Simulation summary

compound; symmetry; case; method; remark; V/N [Å³/atom]; experiment
ordered In₀.₈Al₀.₂Sb; R3m; -; LAK; -; 36.1; -
Ta-Mn-Al compound Ta₃Mn₈Al; P3m1; -; PBE; -; 12.8; -
VNCl; Cmmm; at 6 GPa; PBE; -; 13.2; -
3C-carborundum; F-43m; +1.5% uniaxial strain along [110]; SevenNet-l3i5 (machine-learned potential); -; 10.6; unstrained SiC (F-43m): volume = 10.35 Å³/atom (diffraction)
Ge₂Ga₂Te₅; P-3m1; -; LDA; -; 25.0; -
ZrOS (zirconium oxide sulfide); P-4m2; -; PET-MAD-S 1.6 (machine-learned potential); doubtful: it relaxed to a cell whose proportions differ from the given one's by over 8%; 20.3; ZrOS (P213): volume = 15.40 Å³/atom (diffraction)
cesium lead tin iodide (Cs₂PbSnI₆); Pmc2₁; -; PET-OMAD-S+D3(BJ) (machine-learned potential); -; 39.7; -
κ-Fe3AlC; Pm-3m; -0.75% uniaxial strain along [001]; PBEsol; -; 10.2; -
sodium vanadium oxide (NaV₂O₅); Pmmn; started as Pmmn; r2SCAN; -; 12.1; volume = 12.25 Å³/atom (295 K, diffraction)
WMoS₃Te; P3m1; +3% biaxial strain in the (0001) plane; PET-OMAD-S+D3(BJ) (machine-learned potential); -; 18.6; -
lead bismuth telluride (PbBi₂Te₄); I-4m2; at 1.5 GPa; GFN1-xTB (tight binding); -; 31.8; -
InGaSeTe; R3m; -2% biaxial strain in the (0001) plane; SevenNet-0+D3(BJ) (machine-learned potential); -; 28.6; -
MgZn7O8; Pm; -1.6% biaxial strain in the (010) plane; PET-OMat-S (machine-learned potential); -; 12.2; -
ordered InP₀.₂₅As₀.₇₅; R3m; +3% biaxial strain in the (0001) plane; GFN1-xTB (tight binding); -; 28.5; -
SnO₂ (tin(IV) oxide); P6₂22; -; PBE+D3(BJ); -; 22.9; SnO2 (P42/mnm): volume = 11.92 Å³/atom (diffraction)
copper nickel sulfide (Cu₂NiS₃); P-6m2; -; SevenNet-0 (machine-learned potential); -; 16.7; -
Ta₃Nb₃C₂P₄; P-3m1; -; MACE-MPA-0 (machine-learned potential); -; 14.2; -
Sn2CSi5; Cmm2; at 3 GPa; LDA; -; 19.4; -
CaZrIr6Si4; P6/mmm; at 3 GPa; PBE; -; 16.0; -
scandium aluminum nitride (Sc₅AlN₆); C2/m; -; MACE-MPA-0 (machine-learned potential); -; 11.0; -
Hg-In compound HgIn; R-3m; -1.2% biaxial strain in the (0001) plane; PBEsol; -; 24.1; unstrained HgIn (R-3m): volume = 24.34 Å³/atom (diffraction)
α-cristobalite silicon(IV) oxide; P4₁2₁2; -; SevenNet-l3i5 (machine-learned potential); -; 15.4; volume = 14.36 Å³/atom (301 K, diffraction)
FeSb₂ (iron diantimonide); Pnnm; -; SevenNet-l3i5 (machine-learned potential); -; 20.2; volume = 20.32 Å³/atom (diffraction)
chloromagnesite (anhydrous magnesium chloride); -; at 4 GPa; BLYP+D3(BJ); -; 19.6; MgCl2 (R-3m) at ambient pressure: volume = 21.88 Å³/atom (diffraction)